First-principles data

## Bi2Sb4SeTe8 (Cm)
SevenNet-l3i5+D3(BJ) (machine-learned potential) results
remark: without LO-TO splitting
top zone-centre optical mode: 165 cm-1

## Ba2Ti2N3F3 (Cm)
PET-MAD-S 1.6 (machine-learned potential) results
modulus of rigidity (Hill average): 52.24 GPa
polycrystalline Young's modulus (Hill): 128.5 GPa

## Ta3CrVC5 (R3m)
PET-OMat-S (machine-learned potential) results
modulus of rigidity (Hill average): 169.4 GPa
polycrystalline Young's modulus (Hill): 421.8 GPa
elastic stiffness constant C11: 505.8 GPa
elastic stiffness constant C12: 170.4 GPa
elastic stiffness constant C13: 171.2 GPa
elastic stiffness constant C33: 445.0 GPa

## Mg4H7F (Amm2), -1.5% uniaxial strain along [010], other dimensions held
PBEsol results
computed band gap Eg: 3.73 eV

## Pb3Si (P-4m2)
r2SCAN results
formation energy from the elements: 0.33 eV/atom

## MgGeN2 (P3m1), applied [1-100]–[0001] shear of +6.75%
HSE06 results
computed direct band gap: 1.416 eV
measured: MgGeN2 (Pna21): band gap 4.28 eV (film, optical transmittance)

## spinel ZnGa2O4 (Fd-3m), ε_[111] = +3%, uniaxial
PBEsol results
cell parameter a: 8.388 angstrom
calculated density: 6.056 g/cm³
mean nearest-neighbour (NN) spacing: 1.985 angstrom
shortest O nearest-neighbour distance: 1.976 angstrom
longest O bond length in the first coordination shell: 2.011 angstrom
⟨ε⊥⟩: -0.755 %
measured: unstrained ZnGa2O4 (spinel, Fd-3m): a = 8.323 Å, density 6.17 g/cm³ (single crystal)

## GaNbC2 (P6_3mc)
r2SCAN results
computed direct band gap: 1.215 eV